Cr2Ga4Hf [I4/mmm, tetragonal] by r2SCAN => max. atomic moment 2.97 Bohr magnetons, saturation magnetization 0.00 T, abs((N_↑ − N_↓)/(N_↑ + N_↓)) at E_F 0.0 %, ferromagnetic stabilization energy relative to the lowest competing magnetic order -207 meV per magnetic atom
K3P3W [Cmce, orthorhombic] by r²SCAN+rVV10 (remark: the magnetic order is undecided) => max. atomic moment 0.30 Bohr magnetons, saturation magnetization 0.00 T, abs((N_↑ − N_↓)/(N_↑ + N_↓)) at E_F 98 %, ferromagnetic stabilization energy relative to the lowest competing magnetic order 0.0 meV per magnetic atom
Cu4HLaY [P-6m2, hexagonal] by r2SCAN => max. atomic moment 0.06 Bohr magnetons, saturation magnetization 0.03 T, abs((N_↑ − N_↓)/(N_↑ + N_↓)) at E_F 9 %
Pb2Rh4Ti5 [I4/mmm, tetragonal] by r²SCAN+rVV10 => max. atomic moment 0.77 Bohr magnetons, saturation magnetization 0.16 T, abs((N_↑ − N_↓)/(N_↑ + N_↓)) at E_F 2 %, ferromagnetic stabilization energy relative to the lowest competing magnetic order 0.2 meV per magnetic atom
Ce3N4Th [Pm-3m, cubic] by r2SCAN => max. atomic moment 0.63 Bohr magnetons, saturation magnetization 0.20 T, abs((N_↑ − N_↓)/(N_↑ + N_↓)) at E_F 38 %, ferromagnetic stabilization energy relative to the lowest competing magnetic order 5 meV per magnetic atom
GaNV3 [Cmcm, orthorhombic] by r2SCAN (remark: the magnetic order is undecided) => max. atomic moment 0.51 Bohr magnetons, saturation magnetization 0.00 T, abs((N_↑ − N_↓)/(N_↑ + N_↓)) at E_F 0.0 %, ferromagnetic stabilization energy relative to the lowest competing magnetic order -4 meV per magnetic atom
Co2Gd2I [P-6m2, hexagonal] by r2SCAN (remark: the magnetic order is undecided) => max. atomic moment 7.24 Bohr magnetons, saturation magnetization 0.00 T, abs((N_↑ − N_↓)/(N_↑ + N_↓)) at E_F 0.0 %
Gd3Ni2 [R-3, rhombohedral] by r2SCAN (remark: the magnetic order is undecided) => max. atomic moment 7.23 Bohr magnetons, saturation magnetization 2.36 T, abs((N_↑ − N_↓)/(N_↑ + N_↓)) at E_F 44 %, ferromagnetic stabilization energy relative to the lowest competing magnetic order 4 meV per magnetic atom [measured: Gd3Ni2 (C2/m): net moment 4.2 μB/atom (at 5 K, by magnetisation, on a polycrystal)]